{"formula": "Cd₂SiSeS₃", "sg": "P1, #1", "case": "keeping the Hg₂SiSeS₃ lattice", "xc": "r²SCAN", "frequency of the lowest Γ-point optical mode (negative values denote imaginary frequencies) [cm⁻¹]": 60.39}
{"formula": "L12 ZrPt₃", "xc": "r²SCAN-L", "mean atomic volume [Å³/atom]": 16.6, "expt.": "volume = 15.88 Å³/atom (diffraction)"}
{"formula": "YAu", "sg": "Cmcm, #63", "xc": "HSE", "mean atomic volume [Å³/atom]": 24.0, "expt.": "YAu (Pm-3m): volume = 22.54 Å³/atom (diffraction)"}
{"formula": "InGaS₂", "sg": "Pmn2₁, #31", "case": "uniaxially strained by -2.4% along [010]", "xc": "r²SCAN", "frequency of the lowest Γ-point optical mode (negative values denote imaginary frequencies) [cm⁻¹]": 49.33, "mean phonon thermal conductivity κph at a temperature of 300 K [W m-1 K-1]": 6.875, "mean phonon thermal conductivity κph at room temperature, excluding phonon-isotope scattering [W m-1 K-1]": 6.916}